DFT results

YSi4B18C (space group C2/m); DFT (r2SCAN); calculated band gap 1.63 eV
Sr3Ir4Sn4 (space group I-43m); DFT (r2SCAN); calculated band gap 0.00 eV
orthorhombic Ca2ZnIn2 (space group Amm2); DFT (r2SCAN); calculated band gap 0.00 eV
tetragonal Ca2SnSbN (space group P4/mmm); hybrid DFT (HSE06); calculated band gap 0.00 eV
trigonal NaSr3Y(PO4)3F (space group P-3); DFT (r2SCAN); calculated band gap 6.20 eV
monoclinic CdPdCl4 (space group P21/c); hybrid DFT (HSE06); calculated band gap 2.44 eV
monoclinic ordered Rb0.5K1.5CuAs (space group Pm); hybrid DFT (HSE06); calculated band gap 1.81 eV
triclinic CdCl6 (space group P-1); hybrid DFT (HSE06); calculated band gap 3.78 eV
monoclinic Cs2PuO2F4 (space group C2/m); hybrid DFT (HSE06); calculated band gap 3.97 eV
hexagonal Y2NiAs2 (space group P63/mmc); DFT (r2SCAN); calculated band gap 0.00 eV
tetragonal TiSnSe (space group P4/nmm); hybrid DFT (HSE06); calculated band gap 0.00 eV
TaTe2 (space group Pnma); hybrid DFT (HSE06); calculated band gap 0.00 eV [measured: TaTe2 (C2/m): band gap = 0 eV (metallic, no gap)]